Simulation summary

Formula	Symmetry	System	expt.	Theory	Remark	Result
TaNb5S6	P-31m	-	-	LDA	-	V/N 15.1 Å³/atom
ordered Zn0.25Mg0.75S0.75Se0.25	R3m, #160	(11-20) biaxial strain, ε = +1.5%	-	PBEsol	-	static dielectric constant ε0 7.8
Y4CS2	Cmmm, #65	-	-	r²SCAN+SOC	-	V/N 22.7 Å³/atom
Mg-Y-Cu compound MgYCu2	P4/mmm, #123	-	-	HSE03	-	calculated band-gap energy 0.00 eV
MgCu2GeSe4	I-42m, #121	+3% strain along the [001] axis, no transverse cell relaxation	-	PBEsol	-	lowest optical phonon frequency at Γ (imaginary shown as negative) 58.60 cm-1
PtS	P42/mmc	+1% uniaxial strain along [100]	unstrained PtS (P42/mmc): volume 18.36 Å³/atom (diffraction)	GFN1-xTB (tight binding)	-	V/N 18.7 Å³/atom
Ni-Au-Cu-Sn compound NiAu2CuSn2	Immm, #71	+2.25% axial strain in the [001] direction	-	HSE06	without LO-TO splitting	ω_max(Γ) 182 cm-1
scandium oxide Sc2O	P6_3mc, #186	-	-	HSE06	-	electronic density of states near the Fermi level (within about 0.2 eV) 0.657 states/eV per atom